Simulation summary

YAlSe3 [R3m]
functional: optB86b-vdW
theoretical smallest direct gap: 1.830 eV

rhombohedral LiLu₂NbO₆ [R3, No. 146]
functional: mTASK
theoretical smallest direct gap: 5.003 eV

gamma-germanium nitride, external pressure of 2.5 GPa
functional: hybrid DFT (HSE06)
theoretical smallest direct gap: 3.534 eV

monoclinic ordered CaSn₀.₅Ge₀.₅Se₂ [P2/m, No. 10], -2.25% biaxial (001) strain at constant perpendicular cell length
functional: hybrid DFT (HSE06)
theoretical smallest direct gap: 1.497 eV
E_strain: 10.31 meV/atom
average of the two in-plane principal stresses (tension taken as positive): -2.961 GPa

monoclinic KRbPdO₂ [C2/m, No. 12]
functional: TASK
theoretical smallest direct gap: 1.959 eV

monoclinic MgPSe₂Br [C2/m, No. 12]
functional: hybrid DFT (HSE06)
theoretical smallest direct gap: 1.386 eV

LaPbSbO6 [P312]
functional: LMBJ
theoretical smallest direct gap: 3.814 eV

Tl2CdZnF6 [P4/mmm], at 8 GPa
functional: DFT (PBEsol)
theoretical smallest direct gap: 3.860 eV

trigonal RbCdInBr₆ [P312, No. 149]
functional: r2SCAN+D3(BJ)-ATM
theoretical smallest direct gap: 3.274 eV

cubic potassium tantalate, ε_biax = +1.5% in the (110) plane
functional: hybrid DFT (HSE06)
theoretical smallest direct gap: 4.002 eV
experiment: unstrained KTaO3 (Pm-3m): smallest direct gap 4.15 eV (295 K, spectroscopic ellipsometry)

Au2SiTe3 [Cmc21]
functional: LAK
theoretical smallest direct gap: 1.666 eV

SrCu2SiS4 [I-42m]
functional: AK13
theoretical smallest direct gap: 2.272 eV
experiment: SrCu2SiS4 (P31): smallest direct gap 3.4 eV (powder, diffuse reflectance)

rhombohedral Ca₂AuO₂Br [R3̄m, No. 166], ε_biax = -4.5% in the (0001) plane
functional: DD-RSH-CAM
theoretical smallest direct gap: 4.847 eV

CdI2-type silicon disulfide [P3̄m1, No. 164], ε_biax = +1.5% in the (0001) plane
functional: DSH
theoretical smallest direct gap: 3.257 eV

tetragonal Cs₂AlCl₅ [P4/mmm, No. 123]
functional: hybrid DFT (HSE06)
theoretical smallest direct gap: 5.322 eV

hexagonal CuCNSe [P6₃mc, No. 186]
functional: hybrid DFT (HSE06)
theoretical smallest direct gap: 3.154 eV